## orthorhombic Ti3Se (Cmcm)
WC results
computed band gap: 0.00 eV

## hexagonal CdTe, +3% shear, axes [11-20] and [1-100]
DFT-LDA results
computed band gap: 0.68 eV
experimental value: CdTe (P63mc): band gap = 1.47 eV (film, UV-Vis absorption)

## rhombohedral Ir4P4Te3S (R3), under biaxial strain of +1.5% in the (0001) plane
BLYP results
computed band gap: 0.66 eV

## Ca2Ti2SnSiO10 (C2), +2.25% biaxial strain in the (010) plane
DSH results
computed band gap: 5.76 eV

## orthorhombic PbSn2S2Se (Cmc21)
HSE06 hybrid DFT results
computed band gap: 1.16 eV

## tetragonal Ca2HgNBi (P4/mmm)
LDA (VWN) results
computed band gap: 0.00 eV

## orthorhombic LuTaN2O (Fmm2)
SCAN results
computed band gap: 1.81 eV

## tetragonal KAuC2 (P42/mmc), under biaxial strain of +1.2% in the (001) plane
WC results
computed band gap: 2.07 eV

## monoclinic InGa2AlN2As2 (Pm), under 4 GPa
HISS results
computed band gap: 0.00 eV

## cubic Ni7Ag (Fm-3m)
r2SCAN-L results
computed band gap: 0.00 eV

## CsRbTl2Hg2S4 (P2), +1% biaxial strain in the (001) plane, other dimensions held
DFT-LDA results
computed band gap: 1.40 eV

## gamma-Mg2GeO4, under biaxial strain of +2% in the (001) plane, other dimensions fixed
r2SCAN meta-GGA results
computed band gap: 3.82 eV
experimental value: Mg2GeO4 (spinel, Fd-3m): optical gap = 5.1 eV (film, spectroscopic ellipsometry)